Q: What does PBE+D3(BJ) give for TaSn2Se6 (space group P-3m1)?
A: The lattice parameter a is 3.709 Å, the unit-cell edge length c is 18.20 Å, the density ρ is 6.831 g cm⁻³ and the nearest-neighbor distance averaged over all atoms is 2.679 Å.

Q: What does PBE give for TiHgNSb (space group P3m1)?
A: The volume is 24.3 Å^3/atom.

Q: What does MACE-MPA-0 (machine-learned potential) give for MoCrC2 (space group P-3m1)?
A: The volume is 9.5 Å^3/atom.

Q: What does SevenNet-l3i5 (machine-learned potential) give for bcc In (+2% uniaxial strain along [111])?
A: The volume is 27.8 Å^3/atom.
As measured, unstrained In (I4/mmm) has a volume of 25.49 Å³/atom (diffraction).

Task: estimate the HSE06@PBE result for ZrS₃ (space group P2₁/m) (-2% biaxial strain in the (001) plane).
Answer: calculated band-gap energy 1.83 eV
Experimentally, unstrained ZrS3 (P21/m) has a band gap of 2.0 eV (roughly, at an unstated temperature).

Q: What does r2SCAN give for an atomically thin sheet of Pt₂SnS₆?
A: The calculated band-gap energy is 1.74 eV.

Task: estimate the PBEsol result for AlGaIn₂P₄ (space group P1) (P1 order with 50% unlike pairs).
Answer: E − E(Cm order, 46% unlike pairs) -8.511 meV atom⁻¹

Task: estimate the rev-vdW-DF2 result for CdI2-type FeI₂.
Answer: N(E) within ~0.4 eV of EF 1.030 states/eV per atom and largest local magnetic moment (spin contribution) 3.339 Bohr magnetons
When FeI2 (P-3m1) is measured, the ordered moment is 3.7 μB (CdI2 type, for Fe).

Q: What does r2SCAN give for MgCdPb2O6 (space group R3) (remark: doubtful: it includes the strain energy of another functional's geometry)?
A: The heat of formation is -1.47 eV/atom.

Q: What does PBE give for AlYScN₃ (space group I4mm)?
A: The volume is 12.0 Å^3/atom.

Task: estimate the HSE06@PBE result for HfSnO₄ (space group P4̄2₁m).
Answer: calculated smallest direct gap 4.073 eV

Q: What does PBEsol give for hcp Ag (-2.4% biaxial strain in the (0001) plane)?
A: The N(E) within ~0.2 eV of EF is 0.287 states/eV per atom and the Fermi velocity averaged over the Fermi surface is 13.43 10⁵ m/s.